- D019 Fe$_3$Ge (space group P6$_3$/mmc, #194): DFT (LDA) volume 10.8 A^3/atom [experiment: volume = 12.21 Å³/atom (diffraction)]